Formula, Symmetry, System, Theory, Remark, Result, observed
Sn2CSi5, "P-42m, #111", -, PBEsol, -, heat of formation 0.36 eV/atom, -
ZnPb3S3Se, "R3m, #160", -, BEEF-vdW, doubtful, effective mass of electrons 0.33 mₑ, -
Ca3Mg3La4, "P2/m, #10", -, PET-MAD-S 1.6 (machine-learned potential), "doubtful: the cells may differ in a second way, such as a distortion that only some of them made, so their differences needn't come from the stated change", volume 33.8 A^3/atom, -
La4Pt4Sb3As, "Imm2, #44", -, PBEsol, -, maximum zone-centre vibrational frequency of the computational cell 209.5 cm⁻¹, -
AlB3N4, Cm, -0.8% uniaxial strain along [100], HSE06, -, theoretical Eg 3.87 eV, -
TiRhAl2, "P4mm, #99", on the lattice of TiAgAl2, r2SCAN, -, ⟨dNN⟩ 2.686 Å; average distance from the Rh site to its 12 nearest neighbors 2.775 Å, -
HfTi2Ru, "P4/mmm, #123", -, r2SCAN, -, volume 16.9 A^3/atom, -
tetragonal YNbO4, I41/a, -0.75% uniaxial strain along [001], r2SCAN+D3(BJ), -, static dielectric constant 19.4, -
Zn2Pt5Cu, "I4/mmm, #139", -, PBEsol, -, heat of formation -0.34 eV/atom, -
NiAu3, "P4/mmm, #123", -4.5% biaxial strain in the (001) plane, EAM (force field), -, strain energy Es 21.70 meV/atom; direction-averaged in-plane stress σip (positive for tension) -5.713 GPa, -
VNiGa, "I4mm, #107", -, PBEsol, without LO-TO splitting, highest optical phonon frequency at Γ 268 cm⁻¹, -
Au2Ni3AgIn2, "C222, #21", -, WC, -, D(E) averaged from about 0.4 eV below to about 0.4 eV above EF 0.663 states/eV per atom, -
GaAl2As2Sb, "I-4m2, #119", +1.5% uniaxial strain along [100], r2SCAN, -, cell parameter along the c axis 17.41 Å; mass density 4.348 g cm⁻³; ⟨dNN⟩ 2.512 Å; minimum distance from Al to its nearest neighbors 2.483 Å; longest Al bond length in the first coordination shell 2.635 Å; mean strain normal to the load axis -0.353 %, -
ScHfB4, "Immm, #71", -, r2SCAN, -, heat of formation -1.01 eV/atom, -
B4 magnesium selenide, -, -, PBEsol, -, lowest Γ-point phonon frequency excluding acoustic modes (imaginary reported as negative) 53.96 cm⁻¹, -
stannite Cu2HgGeTe4, I-42m, -, r2SCAN0, -, theoretical Eg 1.09 eV, -
SrAuP, "P-6m2, #187", -, MS-PBEl, -, volume 23.6 A^3/atom, -
TaNbMn2, "P4/mmm, #123", -, HSE06, -, D(E) averaged from about 0.2 eV below to about 0.2 eV above EF 0.208 states/eV per atom; Fermi velocity averaged over the Fermi surface 6.820 10⁵ m/s, -
TiAs2O6ClF, "P3, #143", -, BEEF-vdW, doubtful, effective mass of electrons 2.23 mₑ, -
vacancy-ordered double perovskite rubidium hexabromostannate, -, +0.75% biaxial strain in the (001) plane, PBE0@PBE, -, theoretical Eg 3.05 eV, -
Co2Cu2Al, "I4/mmm, #139", -, PBEsol, -, unit-cell parameter a 2.799 Å; cell parameter along the c axis 14.21 Å; mass density 8.112 g cm⁻³; ⟨dNN⟩ 2.428 Å, -
Pb3Sn2S2Se3, "R3m, #160", -1% biaxial strain in the (11-20) plane, HISS+SOC, -, "theoretical direct gap Eg,dir 0.469 eV; strain energy Es 1.130 meV/atom; direction-averaged in-plane stress σip (positive for tension) -0.673 GPa", -
LaPdCuGa, "R3m, #160", -, HSE06, -, volume 20.5 A^3/atom, -
Sr2Ca2Ru4SiGe3, "I4mm, #107", +2.4% biaxial strain in the (001) plane, MACE-MPA-0 (machine-learned potential), -, volume 22.6 A^3/atom, -
chalcopyrite MgSiP2, I-42d, -, PBEsol, -, volume 20.7 A^3/atom, volume = 20.65 Å³/atom (diffraction)
Sn5SSe3Te, R3m, +0.75% uniaxial strain along [0001], PBEsol, -, theoretical Eg 0.00 eV, -
VWCo2Sb2, P-4m2, -, MACE-MPA-0 (machine-learned potential), -, volume 16.7 A^3/atom, -
Si3Ge2Sn, "I-4m2, #119", at 2 GPa, r2SCAN, without LO-TO splitting, highest optical phonon frequency at Γ 473 cm⁻¹, -
YRuPdSi2, "I-4m2, #119", -, PBEsol, -, ab-plane ρ × λ 18.22 10⁻¹⁶ Ω m²; ρ × λ parallel to the c axis 11.53 10⁻¹⁶ Ω m²; Poisson's ratio (Voigt–Reuss–Hill average) 0.263; longitudinal sound speed in the polycrystalline material 6.261 km s⁻¹; polycrystalline shear wave velocity 3.551 km s⁻¹; Debye characteristic temperature from elastic data 464.3 K, -
perovskite Ti3AlC, -, "+2.4% biaxial strain in the (001) plane, other dimensions held", HSE06, without LO-TO splitting, highest optical phonon frequency at Γ 710 cm⁻¹, -
In3Ga2P2Bi3, "C2, #5", -, WC, doubtful: it includes the strain energy of another functional's geometry, heat of formation -0.03 eV/atom, -
MgYGaSn, "Pmmm, #47", -, r2SCAN, -, volume 22.4 A^3/atom, -